{"formula": "Zn6SeS2Te3", "sg": "P31m", "xc": "DFT-PBEsol", "volume per atom [Å3/atom]": 24}
{"formula": "NiAs-type PtBi", "xc": "DFT-PBEsol", "volume per atom [Å3/atom]": 23, "experiment": "volume = 22.13 Å³/atom (diffraction)"}
{"formula": "Ag2NiSn", "sg": "#6", "xc": "DFT-PBE", "volume per atom [Å3/atom]": 17}
{"formula": "CePtIn", "sg": "#189", "case": "+0.5% biaxial strain parallel to (0001)", "xc": "DFT (LDA)", "volume per atom [Å3/atom]": 21}
{"formula": "GeTeSe4", "sg": "#65", "case": "under 3 GPa", "xc": "PET-OMAD-S (machine-learned potential)", "volume per atom [Å3/atom]": 25}
{"formula": "Sb2Se2Te", "sg": "R-3m", "xc": "PBE+D3(BJ)", "volume per atom [Å3/atom]": 28, "experiment": "Sb2Se2Te (R3m): volume = 28.79 Å³/atom (diffraction)"}
{"formula": "YScGe", "sg": "#139", "xc": "PET-OMat-S (machine-learned potential)", "volume per atom [Å3/atom]": 23}
{"formula": "ordered Sn0.5Ge0.5", "sg": "#160", "case": "+1% biaxial strain parallel to (0001)", "xc": "DFT-PBEsol", "volume per atom [Å3/atom]": 29}
{"formula": "SnSi2Ge3", "sg": "#8", "xc": "PET-OMAD-S (machine-learned potential)", "volume per atom [Å3/atom]": 23}
{"formula": "15R-SiC", "sg": "#160", "case": "+2.4% biaxial strain parallel to (0001)", "xc": "DFT-PBEsol", "volume per atom [Å3/atom]": 11, "experiment": "unstrained SiC (P3m1): volume = 10.33 Å³/atom (diffraction)"}
{"formula": "Be3Cd2Zn2Se7", "sg": "#160", "xc": "DFT-PBEsol", "volume per atom [Å3/atom]": 22}
{"formula": "SrSnO3", "sg": "P4/mbm", "xc": "MACE-MPA-0 (machine-learned potential)", "volume per atom [Å3/atom]": 14, "experiment": "SrSnO3 (Pnma): volume = 13.13 Å³/atom (diffraction)"}
{"formula": "NaYAsBr", "sg": "R3m", "case": "at 4 GPa", "xc": "DFT (LDA)", "volume per atom [Å3/atom]": 23}
{"formula": "Ti2HfCN2", "sg": "P3m1", "case": "+2% biaxial strain in the (0001) plane", "xc": "SevenNet-l3i5 (machine-learned potential)", "volume per atom [Å3/atom]": 11}
{"formula": "InBN2", "sg": "#160", "xc": "DFT-PBEsol", "volume per atom [Å3/atom]": 10}
{"formula": "Sm2MnSbO7", "sg": "#74", "xc": "PBE+U", "volume per atom [Å3/atom]": 13}
{"formula": "Mn6ZnInC2", "sg": "#123", "xc": "DFT-PBEsol", "volume per atom [Å3/atom]": 11}
{"formula": "delta-WN", "xc": "DFT-PBE", "volume per atom [Å3/atom]": 10, "experiment": "volume = 10.23 Å³/atom (diffraction)"}
{"formula": "6H-ZnS", "case": "+0.8% biaxial strain parallel to (0001)", "xc": "Stillinger-Weber (force field)", "volume per atom [Å3/atom]": 20, "experiment": "unstrained ZnS (16-layer polytype, P63mc): volume = 19.78 Å³/atom (diffraction)"}
{"formula": "V10Pb3Si3", "sg": "#189", "xc": "SevenNet-0 (machine-learned potential)", "volume per atom [Å3/atom]": 16}
{"formula": "PbSn4S5", "sg": "#139", "xc": "DFT-PBEsol", "volume per atom [Å3/atom]": 24}
{"formula": "ZnB2CSi", "sg": "Pmn21", "case": "at 3 GPa", "xc": "DFT (LDA)", "volume per atom [Å3/atom]": 11}
{"formula": "Mo3TiS5Se3", "sg": "P3m1", "xc": "rVV10", "volume per atom [Å3/atom]": 20}
{"formula": "FeCoSn2", "sg": "P6/mmm", "case": "+1.2% biaxial strain in the (0001) plane", "xc": "DFT-PBE", "volume per atom [Å3/atom]": 18}